We ran GGA-PBEsol on YAlN2 (P-6m2) and found that its volume is 13.8 Å³/atom.
When TaTiO4 (Cmmm) (+0.75% biaxial strain in the (100) plane) is calculated with GGA-PBE, the volume is 11.6 Å³/atom.
In the lab, Ge (Fd-3m) shows a volume of 22.64 Å³/atom (298 K, diffraction). When diamond-cubic germanium (Fd-3m) is calculated with BLYP, the volume is 25.7 Å³/atom.
When ordered Ga0.5Al0.5N (R3m) ((11-20) in-plane biaxial strain of +3%) is calculated with DFT-LDA, the volume is 11.2 Å³/atom.
When In2Ga3As5 (R3m) (+2% biaxial strain in the (0001) plane) is calculated with GGA-PBEsol, the volume is 25.6 Å³/atom.
In experiments on AgAlTe2 (I-42d), the band gap is 2.2 eV (chalcopyrite). When silver aluminum telluride (I-42d) is calculated with GGA-PBE, the calculated band gap is 1.04 eV.
When Cu2SeSO8 (Amm2) ((001) in-plane biaxial strain of -1%) is calculated with GGA-PBEsol, the largest spin moment on one atom is 0.643 μB, the energy relative to the unstrained cell is 1.290 meV/atom and the mean in-plane stress, positive in tension is -1.466 GPa.
We ran PBEsol+D3 on a sheet of NaBiCl4 and found that its electron affinity is 4.67 eV.
We ran PET-OMat-S (machine-learned potential) on Mn3Ni9Ga4 (P4/mmm) ((001) in-plane biaxial strain of +0.8%) and found that its volume is 11.9 Å³/atom.
We ran GGA-PBEsol on TiMoN2 (P4/mmm) and found that its density of states within about 0.2 eV of the Fermi level is 0.582 states/eV per atom and its mean Fermi velocity is 5.577 10⁵ m/s.
When 8H-zinc sulfide ((10-10) in-plane biaxial strain of +0.5%) is calculated with GGA-PBEsol, the energy relative to the unstrained cell is 0.309 meV/atom and the mean in-plane stress, positive in tension is 0.690 GPa.
When NbNBr (Pmn2_1) (uniaxial [100] strain of +1.5%, laterally clamped) is calculated with r2SCAN+D3(BJ), the mean distance to the nearest neighbour is 2.132 Å, the shortest distance from N to its first shell of neighbours is 1.863 Å and the longest distance from N to its first shell of neighbours is 2.077 Å.
When Y2TaNbO8 (P-4m2) is calculated with HSE06@PBE, the calculated smallest direct gap is 4.321 eV.
We ran GFN1-xTB (tight binding) on wurtzite BeTe (P63mc) (-0.75% biaxial strain in the (0001) plane) and found that its volume is 21.2 Å³/atom.
When GaAl5PAs5 (P3m1) (under biaxial strain of -2.25% in the (0001) plane, other dimensions fixed) is calculated with GGA-PBE, the calculated band gap is 0.00 eV.
We ran PET-OMat-S (machine-learned potential) on tin(II) bromide iodide (P4/nmm) and found that its formation energy is -0.68 eV/atom.
We ran DFT-LDA on ordered ZnS0.2Se0.6Te0.2 (Imm2) and found that its electron effective mass is 0.08 m_e.
We ran r2SCAN meta-GGA on Zn3S2Se (Cm) (-2.4% [100] uniaxial strain) and found that its lattice constant a is 14.03 Å, its lattice constant b is 3.891 Å, its lattice constant c is 9.320 Å, its density is 4.602 g/cm³, its mean distance to the nearest neighbour is 2.340 Å and its shortest distance from Se to its first shell of neighbours is 2.408 Å.
We ran GGA-PBEsol on LiAg2Sn (Fm-3m) (same cell size and shape as LiPd2Sn) and found that its density of states within about 0.2 eV of the Fermi level is 0.203 states/eV per atom and its mean Fermi velocity is 13.26 10⁵ m/s.
Measurements on RbMnF3 (Pm-3m) find a Debye temperature of 376.6 K (perovskite (cubic), 295 K, from elastic constants, from room-temperature elastic constants, Hill average). We ran PBE+U on perovskite rubidium manganese fluoride (Pm-3m) and found that its elastic Debye temperature is 374.2 K.
We ran r2SCAN meta-GGA on a sheet of WMoTe4 and found that its electron affinity is 3.84 eV.
We ran GGA-PBEsol on YScInN3 (P3m1) and found that its static dielectric constant is 45.4.
When ZrTa2Ge2Si4 (C2) is calculated with MACE-MPA-0 (machine-learned potential), the formation energy is -0.41 eV/atom.
In experiments on unstrained V3Se4 (C2/m), the volume is 18.24 Å³/atom (diffraction). When V3Se4 (C2/m) ((001) in-plane biaxial strain of +1%) is calculated with PET-OMat-S (machine-learned potential), the volume is 18.3 Å³/atom.